{"formula": "γ-AlTi", "sg": "P4/mmm", "case": "+1% uniaxial strain parallel to [110]", "xc": "PBEsol", "volume [Å³/atom]": 16}
{"formula": "marcasite-type FeP2", "sg": "Pnnm", "xc": "PBE0", "calculated min. direct gap [eV]": 2.446}
{"formula": "hexagonal-diamond Ge", "xc": "PBEsol", "G_VRH [GPa]": 46.11, "Hill-averaged Young's modulus [GPa]": 112.0, "elastic stiffness c11 [GPa]": 133.0, "elastic stiffness c12 [GPa]": 36.55, "elastic stiffness c13 [GPa]": 24.19, "elastic stiffness c33 [GPa]": 153.0, "measured": "Ge (Fd-3m): shear modulus = 54.6 GPa, Young's modulus = 130 GPa"}
{"formula": "aurostibite (AuSb2)", "case": "2 GPa", "xc": "PET-OMAD-S (machine-learned potential)", "remark": "without LO-TO splitting", "highest-frequency Γ mode without LO–TO splitting [cm⁻¹]": 167}
{"formula": "zinc-blende HgSe", "case": "6 GPa", "xc": "PBEsol", "G_VRH [GPa]": 9.24, "Hill-averaged Young's modulus [GPa]": 26.68, "elastic stiffness c11 [GPa]": 85.49, "elastic stiffness c12 [GPa]": 77.20, "elastic stiffness c44 [GPa]": 15.66, "Hill-averaged Poisson ratio": 0.444, "measured": "HgSe (F-43m) at ambient pressure: shear modulus = 14.8 GPa (isotropic average of measured elastic constants), C11 = 59.5 GPa (single crystal, 298 K), C12 = 43.07 GPa (300 K, 10 MHz ultrasonic pulse-echo), C44 = 22.7 GPa (ultrasonic wave velocities), Poisson's ratio = 0.361 (isotropic average of measured elastic constants)"}
{"formula": "Br4Li3Na", "sg": "Pm-3m", "xc": "PBEsol", "bulk modulus [GPa]": 27}
{"formula": "Al2AsP", "sg": "P-4m2", "case": "+2% equibiaxial strain in (001), other strain components zero", "xc": "r²SCAN", "electron band mass [m₀]": 0.30}
{"formula": "B2 HfRu", "sg": "Pm-3m", "xc": "PET-OMAD-S (machine-learned potential)", "bulk modulus [GPa]": 196}
{"formula": "MgO", "sg": "Fm-3m", "case": "+0.8% uniaxial strain along [001]", "xc": "rev-vdW-DF2", "harmonic average of the effective mass of holes over crystal directions [m₀]": 0.853, "strain energy per atom [meV per atom]": 0.446, "uniaxial normal stress (compression negative) [GPa]": 1.881}
{"formula": "SeZn", "case": "(110) in-plane biaxial strain of +2%", "xc": "PBEsol", "calculated min. direct gap [eV]": 1.003, "measured": "unstrained SeZn (F-43m): band gap = 2.58 eV (298 K, direct)"}
{"formula": "Au2S", "sg": "Pn-3m", "case": "1 GPa", "xc": "r²SCAN", "remark": "doubtful", "calculated electronic band gap [eV]": 2.4}
{"formula": "AlN2Sc", "sg": "R-3m", "case": "(0001) in-plane biaxial strain of +1.6%", "xc": "WC", "electron band mass [m₀]": 0.36}